According to LDA, BaO$_6$RaSnZr in F$\bar{4}$3m has a volume per atom of 14.1 Å3/atom.
At the PET-OMat-S (machine-learned potential) level, W4AlB in I422 shows a volume per atom of 13.9 Å3/atom.
At the PET-OMat-S (machine-learned potential) level, As$_2$Cr in C2/m (+3% uniaxial strain along [001]) shows a volume per atom of 15.7 Å3/atom.
According to EAM (force field), ordered W$_{0.5}$Mo$_{0.5}$ in P2$_1$/m has a volume per atom of 15.8 Å3/atom.
According to r²SCAN, ZnAlAsS in R3m has a volume per atom of 21.3 Å3/atom.
According to vdW-DF2, body-centered cubic Au has a volume per atom of 20.5 Å3/atom. Experimentally, Au (Fm-3m) has a volume of 16.96 Å³/atom (diffraction).
At the vdW-DF-cx level, Al$_4$MgSr in P6/mmm (+2% uniaxial strain along [11-20]) (remark: doubtful: the k-mesh, or the interpolation on it, may be too coarse) shows a volume per atom of 22.5 Å3/atom.
According to AM05, cubic I$_6$Rb$_2$Te has a volume per atom of 45.0 Å3/atom.
At the r²SCAN level, AuCu2 in C2/m shows a volume per atom of 13.5 Å3/atom.
According to r²SCAN+D3(BJ), S$_2$Sb in C2/m has a volume per atom of 23.9 Å3/atom.
According to GGA-PBEsol, ordered In$_{0.5}$Al$_{0.25}$Ga$_{0.25}$P$_{0.75}$As$_{0.25}$ in Cm has a volume per atom of 23.3 Å3/atom.
According to HSE, SrMgZn2Ga2 in P-3m1 has a volume per atom of 21.3 Å3/atom.
At the MACE-MPA-0 (machine-learned potential) level, MnMoV$_2$ in F$\bar{4}$3m shows a volume per atom of 13.3 Å3/atom.
According to PET-MAD-S 1.6 (machine-learned potential), Al$_2$GaP$_3$ in P3m1 (at 2 GPa) has a volume per atom of 19.9 Å3/atom.
At the r²SCAN level, Bi$_2$O$_2$Te in I4/mmm shows a volume per atom of 20.4 Å3/atom.
According to rigid-ion Morse (force field), pyrochlore Sc2Si2O7 in Fd-3m (at 8 GPa) has a volume per atom of 9.4 Å3/atom. Experimentally, Sc2Si2O7 (C2/m) at ambient pressure has a volume of 11.47 Å³/atom (diffraction).
At the GGA-PBEsol level, Cu$_4$In$_2$ScTi in P4/mmm shows a volume per atom of 15.2 Å3/atom.
At the PET-OMAD-S (machine-learned potential) level, ordered MoSi$_{0.5}$Ge$_{1.5}$ in Cm shows a volume per atom of 14.4 Å3/atom.
At the WC level, N$_3$Na in R$\bar{3}$m (started as R3m) shows a volume per atom of 14.6 Å3/atom.
At the B3PW91 level, CsTe$_4$TlY$_2$ in P$\bar{6}$m2 shows a volume per atom of 37.5 Å3/atom.
At the GGA-PBEsol level, O$_3$W in P$\bar{4}$2$_1$m (+1.5% biaxial strain in the (001) plane) shows a volume per atom of 14.0 Å3/atom. Experiment gives unstrained O3W (P21/c) a volume of 13.22 Å³/atom (diffraction).
At the r²SCAN level, hexagonal NbSi$_2$ shows a volume per atom of 14.6 Å3/atom. Measurements on it find a volume of 14.60 Å³/atom (diffraction).
At the PBEsol+D3(BJ) level, ordered In$_{0.25}$Al$_{0.75}$ in Cmmm shows a volume per atom of 17.9 Å3/atom.
At the GGA-PBEsol level, CoPt3Al4 in R3 (at 3 GPa) shows a volume per atom of 13.6 Å3/atom.